{"compound": "Cs₂K₂BeSb₂", "space_group": "R-3m", "system": "keeping the Cs₂K₂BeAs₂ lattice", "method": "RS-DDH", "theoretical minimum direct energy gap [eV]": 2.329}
{"compound": "ZnSn₃", "space_group": "I4/mmm", "method": "PBEsol", "remark": "doubtful", "average DOS within approximately ±0.2 eV of the Fermi level [states/eV per atom]": 0.468, "average Fermi velocity [10⁵ m/s]": 11.69}
{"compound": "W₃MoS₃Se₅", "space_group": "P3m1", "system": "-2% equibiaxial strain in (0001)", "method": "r2SCAN+D3(BJ)", "lowest optical-branch frequency at the BZ center (negative for an imaginary mode) [cm^-1]": 17.11}
{"compound": "orthorhombic PtSi", "space_group": "Pnma", "system": "+3% biaxial strain in the (100) plane", "method": "HSE06", "remark": "without LO-TO splitting", "highest Γ-point phonon frequency [cm^-1]": 399}
{"compound": "SrCeHg₂", "space_group": "P4/mmm", "method": "LDA", "largest atomic spin magnetic moment [μB]": 0.825, "average DOS within approximately ±0.4 eV of the Fermi level [states/eV per atom]": 2.849, "degree of spin polarisation around E_F [%]": 54.80}
{"compound": "RbYSnBr₆", "space_group": "P312", "method": "HSE06", "theoretical minimum direct energy gap [eV]": 4.311}
{"compound": "Re₃N", "space_group": "P-6m2", "method": "r2SCAN", "lattice parameter a [Å]": 2.814, "c lattice constant [Å]": 7.127, "ρ_calc [g/cm^3]": 19.46, "nearest-neighbor distance averaged over all atoms [Å]": 2.289, "observed": "a = 2.811, c = 7.154 Å"}
{"compound": "PbSiS₄", "space_group": "I-4", "method": "PBEsol", "theoretical bandgap energy [eV]": 0.85}
{"compound": "K3HCl2", "space_group": "P-3m1", "system": "+1.5% uniaxial strain along [11-20], other dimensions held", "method": "HSE06", "theoretical bandgap energy [eV]": 4.61}
{"compound": "Ca2Nb2O7", "space_group": "C2/m", "method": "PBEsol", "remark": "doubtful", "electron band mass [mₑ]": 2.41}
{"compound": "NbWS₃Se", "space_group": "P3m1", "method": "HSE06+D3(BJ)", "lowest optical-branch frequency at the BZ center (negative for an imaginary mode) [cm^-1]": 31.24}
{"compound": "Pb₂LaNbO₆", "space_group": "I4/m", "method": "HSE06", "volume per atom [A^3/atom]": 15.3}
{"compound": "CaLi₂SiSTe₃", "space_group": "Cm", "method": "PBEsol", "reciprocal of the direction-averaged inverse hole effective mass [mₑ]": 0.479, "Hill-averaged shear modulus G_H [GPa]": 14.01, "polycrystalline Young's modulus (Hill) [GPa]": 35.24, "Voigt-Reuss-Hill Poisson ratio ν_VRH": 0.258, "polycrystalline longitudinal sound velocity [km/s]": 3.234}
{"compound": "Pd₂AgZn", "space_group": "Fm-3m", "method": "rVV10", "average DOS within approximately ±0.2 eV of the Fermi level [states/eV per atom]": 0.220, "average Fermi velocity [10⁵ m/s]": 8.525}
{"compound": "Ga₂Al₃PSb₄", "space_group": "R3m", "method": "HSE06", "theoretical bandgap energy [eV]": 0.64}
{"compound": "Mg2PdGa3", "space_group": "Pmm2", "method": "PBEsol", "remark": "without LO-TO splitting", "highest Γ-point phonon frequency [cm^-1]": 251}
{"compound": "SeOF₂", "space_group": "P2₁/m", "system": "under 2 GPa pressure", "method": "HSE06+D3", "remark": "without LO-TO splitting", "highest Γ-point phonon frequency [cm^-1]": 1050}
{"compound": "Cu₂Ga₂Se₃S", "space_group": "C2", "system": "under 4 GPa pressure", "method": "evGW0@r2SCAN", "theoretical bandgap energy [eV]": 1.40, "observed": "CuGaS0.5Se1.5 (alloy, I-42d) at ambient pressure: band gap = 1.87 eV (experimental value quoted from Samanta)"}
{"compound": "HfVO₄", "space_group": "I4₁md", "method": "HSE06", "net magnetization [μB per atom]": 0.17}
{"compound": "Ca2MgSe3", "space_group": "P-3m1", "method": "r2SCAN", "Θ_D (elastic) [K]": 346.8}
{"compound": "NiInSn", "space_group": "Ima2", "system": "on the lattice of AgInSn", "method": "PBEsol", "average DOS within approximately ±0.2 eV of the Fermi level [states/eV per atom]": 0.681}
{"compound": "GaSbTeO₆", "space_group": "P312", "method": "LDA", "remark": "doubtful: it relaxed to a cell whose proportions differ from the given one's by over 8%", "static relative permittivity": 16.3}
{"compound": "TaAs₂", "space_group": "P6₄22", "method": "r2SCAN", "average DOS within approximately ±0.2 eV of the Fermi level [states/eV per atom]": 0.516, "Hill-averaged shear modulus G_H [GPa]": 49.38, "polycrystalline Young's modulus (Hill) [GPa]": 134.0, "C11 [GPa]": 273.5, "C12 [GPa]": 72.92, "C13 [GPa]": 132.9}
{"compound": "Zn₂C", "space_group": "P6₃/mmc", "system": "keeping the Al₂C lattice", "method": "PET-MAD-S 1.6 (machine-learned potential)", "remark": "without LO-TO splitting", "highest Γ-point phonon frequency [cm^-1]": 443}
{"compound": "GaAl2P3", "space_group": "Imm2", "method": "LDA", "enthalpy of formation [eV per atom]": -0.57}
{"compound": "ScIn₂AuO₆", "space_group": "P-1", "method": "PBEsol", "remark": "without LO-TO splitting", "highest Γ-point phonon frequency [cm^-1]": 644}
{"compound": "Nb2IrCu", "space_group": "P4/mmm", "method": "PBEsol", "volume per atom [A^3/atom]": 15.2}
{"compound": "Ba₂CaLaSb₂", "space_group": "P-4m2", "system": "keeping the Ba₂CaScSb₂ lattice", "method": "HISS", "theoretical bandgap energy [eV]": 0.00}
{"compound": "Tl₂TeSeO₆F₂", "space_group": "Pm", "method": "r2SCAN", "remark": "doubtful: the cell and its end members may not have kept one structure", "energy of mixing ΔE_mix (reference states: TlSeO₃F and TlTeO₃F, both in space group P21/m) [meV per atom]": -0.872}
{"compound": "YZrP₂", "space_group": "P4/mmm", "method": "LDA", "volume per atom [A^3/atom]": 19.2}
{"compound": "Ge2TeSe6", "space_group": "C2/m", "method": "r2SCAN+rVV10", "remark": "without LO-TO splitting", "highest Γ-point phonon frequency [cm^-1]": 275}
{"compound": "MgHfCu₄Zn₂", "space_group": "P4/mmm", "method": "HISS", "theoretical bandgap energy [eV]": 0.00}